* wurtzite ZnTe (No. 186), point defect $\mathrm{O_{i}}^{×}$, periodic cell with 36 atoms: HSE06@PBE computed widest band gap in the vicinity of the Fermi level 2.338 eV, computed ε(lowest unoccupied) − ε(highest occupied) 2.338 eV; vs expt.: ZnTe (P63mc): band gap 2.3 eV (nanostructure, micro-photoluminescence of single nanowires at room temperature)
* MgPb$_{2}$SSe$_{2}$ (No. 164), point defect $\mathrm{V_{S}}^{×}$, periodic cell with 24 atoms: GGA-PBE computed widest band gap in the vicinity of the Fermi level 0.609 eV, computed ε(lowest unoccupied) − ε(highest occupied) 0.609 eV
* HfZrO$_{4}$ (No. 115), point defect $\mathrm{Sb_{Zr}}$, site fraction 1/4: HSE06@PBE (remark: doubtful) computed widest band gap in the vicinity of the Fermi level 2.592 eV
* matlockite-type BaFCl (No. 129): r2SCAN meta-GGA computed widest band gap in the vicinity of the Fermi level 5.958 eV, computed ε(lowest unoccupied) − ε(highest occupied) 5.958 eV
* Zn$_{9}$Te$_{8}$Cl (No. 160), well-separated dopants: r2SCAN meta-GGA computed widest band gap in the vicinity of the Fermi level 1.405 eV, computed ε(lowest unoccupied) − ε(highest occupied) 0.000 eV
* ZnInAlO$_{4}$ (No. 160), point defect $\mathrm{V_{Zn}}^{×}$, periodic cell with 49 atoms: r2SCAN meta-GGA computed widest band gap in the vicinity of the Fermi level 2.424 eV, computed ε(lowest unoccupied) − ε(highest occupied) 0.000 eV
* MgCd$_{2}$S$_{2}$Se (No. 156): HSEsol computed widest band gap in the vicinity of the Fermi level 1.911 eV, computed ε(lowest unoccupied) − ε(highest occupied) 1.911 eV
* YSc$_{2}$In$_{2}$N$_{5}$ (No. 44), point defect $\mathrm{C_{N}}$ (site 1 of 5), site fraction 1/15: r2SCAN meta-GGA computed widest band gap in the vicinity of the Fermi level 0.551 eV, computed ε(lowest unoccupied) − ε(highest occupied) 0.142 eV